PBEsol run on CaNbO3 (Pnma), (100) surface, 8.5 Å film finished: WF = 2.97 eV
r2SCAN+D3(BJ) run on (11-20)-oriented Ti2ZrMoC4 surface (#160), t_film = 7.8 Å finished: WF = 3.65 eV
r²SCAN run on HfPt9Zn2 (#123), Hf(Zn)[0] defect, cell size N_atoms = 24 finished: average nearest-neighbor outward relaxation at the defect site = 0.019 Å, greatest distance moved by any host atom = 0.070 Å
HSE06 run on (0001)-oriented La2Pd6P surface (#166), t_film = 17.0 Å finished: WF = 4.07 eV
PBEsol run on Cs2HfF4Cl2 (#12), S(Cl) defect, sublattice concentration 1/8 finished: total spin moment per cell = 1 μB, max. atomic spin moment m_s = 0.689 μB
r²SCAN run on VIr6Rh (#123), Mn(Ir) defect (next to 8 Ir and 4 Rh), sublattice concentration 1/24 finished: substitution energy E_sub = -0.68 eV
optPBE-vdW run on La2Zn5Sn (#11), Ba(La) defect (15-fold site), sublattice concentration 1/8 finished: D(E) averaged from about 0.4 eV below to about 0.4 eV above E_F = 0.519 states/eV per atom
r²SCAN run on TiZnIn2 (#123), Au(Zn) defect, sublattice concentration 1/8 finished: D(E) averaged from about 0.4 eV below to about 0.4 eV above E_F = 0.358 states/eV per atom
HSE12 run on LiCN (lithium cyanide) (#62) finished: calculated electronic band gap = 7.99 eV
r²SCAN run on Hf2PdAl3 (#194), Al(Hf)[0] defect, 36-atom supercell, referenced to the pure elements finished: energy of formation = 0.85 eV
r2SCAN-L run on Rb2CdSnCl6 (#148), Ca(Rb) defect, sublattice concentration 1/8 (remark: doubtful: it includes the strain energy of another functional's geometry) finished: substitution energy E_sub = -0.11 eV
PBEsol run on scheelite-type calcium molybdate, Pd(Mo) defect, sublattice concentration 1/4 (remark: doubtful: it relaxed to a cell whose proportions differ from the given one's by over 8%) finished: substitution energy E_sub = 10.76 eV
r²SCAN run on inverse spinel NiFe2O4 (Imma), Au substituting for Ni, 1 in 4 finished: calculated E_LUMO − E_HOMO = 0.000 eV
PBEsol run on La2Co7PtSi2 (#12) finished: crystal density = 9.217 g cm⁻³, mean distance to the closest neighbouring atom = 2.440 Å, cell length a = 9.438 Å, cell length b = 7.931 Å, unit cell dimension c = 5.208 Å, β angle of the conventional unit cell = 119.5 degrees
r²SCAN run on Sr2CaAu (Pnma), (010) surface, 15.5 Å film finished: surface energy per unit area = 0.46 J/m^2
r²SCAN run on (110)-oriented CaLaYAg surface (#99), t_film = 10.2 Å finished: D(E) averaged from about 0.2 eV below to about 0.2 eV above E_F = 1.074 states/eV per atom
PBEsol run on alpha-MoB2 (P6/mmm), (11-20) surface, 7.5 Å film finished: WF = 5.32 eV
r2SCAN+D3(BJ) run on ordered Hf0.5Ti0.5Te2 (#10) finished: cell length a = 6.638 Å, cell length b = 3.877 Å, unit cell dimension c = 6.728 Å, crystal density = 7.066 g cm⁻³, mean distance to the closest neighbouring atom = 2.801 Å, β angle of the conventional unit cell = 90.07 degrees; vs lab value: c = 6.578 Å (X-ray diffraction, on the paper's own axes)
HSE06 run on rhombohedral LN (#161), Se(Li) defect, sublattice concentration 1/8 finished: calculated widest gap in the density of states around E_F = 2.509 eV, calculated E_LUMO − E_HOMO = 0.000 eV; vs lab value: undoped LiNbO3 (R3c): band gap 3.88 eV (UV absorption edge)
PBEsol run on HfGeTe (#129) finished: cell length a = 3.838 Å, unit cell dimension c = 8.443 Å, crystal density = 10.11 g cm⁻³, mean distance to the closest neighbouring atom = 2.828 Å, minimum nearest-neighbour distance = 2.714 Å; vs lab value: a = 3.87, c = 8.5 Å (tetragonal), density 9.88 g/cm³ (tetragonal, X-ray density)
r2SCAN+D4 run on LaSbO4 (lanthanum orthoantimonate) (#15), (001) face, t_film = 10.2 Å finished: surface energy per unit area = 1.30 J/m^2
MACE-MPA-0 (machine-learned potential) run on Mn2CrGeN (I4/mcm), (100) surface, 5.2 Å film (remark: doubtful) finished: surface energy per unit area = 1.45 J/m^2
r²SCAN run on (10-10)-oriented delafossite RhPdO2 surface, t_film = 4.4 Å finished: WF = 5.83 eV
r2SCAN+rVV10 run on SrCu (#194), Pt(Cu) defect (site 2 of 2), sublattice concentration 1/16 (remark: doubtful) finished: substitution energy E_sub = -1.71 eV
PBEsol run on Na3Ba3SbBi2 (#189) finished: elastic modulus C33 = 55.39 GPa, elastic modulus C44 = 23.07 GPa, polycrystalline Poisson's ratio ν (Hill average) = 0.222, polycrystalline longitudinal sound velocity = 3.111 km s⁻¹, transverse wave speed c_T in a polycrystalline solid = 1.860 km s⁻¹, Θ_D (elastic) = 186.5 K
PBEsol run on La6In2C (Fm-3m) finished: D(E) averaged from about 0.4 eV below to about 0.4 eV above E_F = 0.994 states/eV per atom
PBEsol run on NbVFe2 (P4/mmm), (110) surface, 5.9 Å film (remark: doubtful) finished: D(E) averaged from about 0.2 eV below to about 0.2 eV above E_F = 1.068 states/eV per atom, spin polarization near the Fermi level = -32.72 %, max. atomic spin moment m_s = 1.169 μB
r2SCAN+rVV10+SOC run on Hf2Al (I4/mcm) (remark: doubtful: it includes the strain energy of another functional's geometry) finished: formation energy from the elements = -0.31 eV atom⁻¹
PBEsol run on Mn5FeCo6 (#65) finished: min. optical phonon freq. at Γ (imag. as negative) = 152.1 1/cm
r2SCAN+D4 run on Be3HgZn2Te6 (#156), Va(Te)[0] defect (next to 3 Be and 1 Zn), 36-atom supercell, referenced to the pure elements (remark: doubtful: it includes the strain energy of another functional's geometry) finished: energy of formation = 4.06 eV
r²SCAN run on MgTi2FeIr2Ga2 (#115), Ti(Ir)[0] defect (8-fold site), cell size N_atoms = 32 finished: average nearest-neighbor outward relaxation at the defect site = 0.018 Å, greatest distance moved by any host atom = 0.049 Å
PBEsol run on (110)-oriented VSnO4 surface (#109), t_film = 6.9 Å (remark: doubtful) finished: WF = 5.64 eV